We ran HSE06@PBE on the (11-20) facet of ordered CdS0.5Se0.5 in R3m (8.4 Å film) and found that its calculated minimum vertical band gap is 2.355 eV.
When Mg_Zn (12-fold site) in γ-Ag5Zn8 (1 in 16) is calculated with GGA-PBEsol, the substitutional energy is -0.34 eV.
When body-centered tetragonal indium metal is calculated with GGA-PBEsol, the volume is 25.6 Å³ per atom. In the lab, it shows a volume of 26.02 Å³/atom (diffraction).
When v_Cs^{×} in α-caesium chloride in Pm-3m (32-atom cell) is calculated with PBE+D3(BJ) (remark: doubtful: the moment doesn't fit the electron count, so bands are partly filled on this k-mesh), the net μ_spin per cell is 0.791 μB and the maximum spin magnetic moment on a single atom is 0.056 μB.
When v_Re^{×} in ReRuB4 in P-6m2 (24-atom cell) is calculated with GGA-PBEsol, the density of electronic states g(E) within roughly 0.4 eV on either side of the Fermi level is 0.311 states/eV per atom.
When a film, in (001) orientation, of columbium (about 12 Å thick) is calculated with DFT-LDA, the density of electronic states g(E) within roughly 0.2 eV on either side of the Fermi level is 1.315 states/eV per atom.
When ordered PbS0.5Se0.5 in P4/mmm is calculated with HSEsol, the calculated electronic band gap is 0.69 eV. Experiment gives PbS0.5Se0.5 (alloy, Fm-3m) a band gap of 0.33 eV (300 K).
When the (10-10) facet of NiAs-type vanadium monophosphide in P63/mmc (10.7 Å film) is calculated with WC, the vacuum work function is 4.79 eV.